First-principles data

r2SCAN+SOC predicts that a neutral vacancy on the scandium sublattice ($\mathrm{V_{Sc}}$) (next to 12 Al and 4 Sc) in LaSc$_3$Al$_8$ (#8) (36-atom supercell, elemental reference states) (remark: doubtful: it includes the strain energy of another functional's geometry) has a defect formation energy of 2.63 eV.
rVV10 gives a two-dimensional structure of Pt$_3$SeS$_5$ (#8) (2-layer) (remark: doubtful) an electron band mass of 0.38 mₑ.
DFT-PBEsol predicts that InAuZrTe$_3$ (#63) has a bulk modulus of 36 GPa.
optB86b-vdW gives a LaZnSi(110) slab (#109) (7.5 Å thin film) a vacuum work function of 3.55 eV.
mBEEF gives Fe substituting for Rh in RhPt3 (I4/mmm) (1 in 8) (remark: doubtful: it includes the strain energy of another functional's geometry) a substitution energy E$_{sub}$ of -1.14 eV.
DFT-r2SCAN predicts that a Pb$_4$GeTe$_5$(110) slab (#79) (14.2 Å thin film) has an E$_{surf}$ of 0.26 J m⁻².
DFT-r2SCAN gives a neutral vacancy on the barium sublattice ($\mathrm{V_{Ba}}$) (site 2 of 2) in BaBr$_2$ (barium bromide) (#157) (Br-rich limit, 27-atom supercell) a defect formation energy of 1.44 eV.
PET-OMat-S (machine-learned potential) predicts that Pd$_3$In (#59) has a formation energy of -0.45 eV per atom. As measured, Pd3In (I4/mmm) has a formation enthalpy of -212.6 kJ/mol (powder, 320 K, liquid-tin solution calorimetry).
DFT-HSE06 predicts that Zr$_3$Ti$_3$SiAs$_2$ (#157) has a N(E) within ~0.4 eV of E$_F$ of 0.344 states/eV per atom.
rev-vdW-DF2 predicts that a Tl$_2$HgSe$_2$(010) slab (#55) (11.4 Å thin film) (remark: doubtful: it includes the strain energy of another functional's geometry) has an E$_{surf}$ of 0.36 J m⁻².
MVS predicts that K$_2$ZrTaO$_6$ (#225) has a N(E) within ~0.4 eV of E$_F$ of 0.472 states/eV per atom.
PBEsol+DMFT predicts that a CaNiCN(100) slab (#129) (5.1 Å thin film) has a largest paramagnetic-state d-shell local moment at long times of 0.035 Bohr magnetons, a maximum equal-time d-shell moment of 0.814 Bohr magnetons and a quasiparticle mass enhancement of 1.025.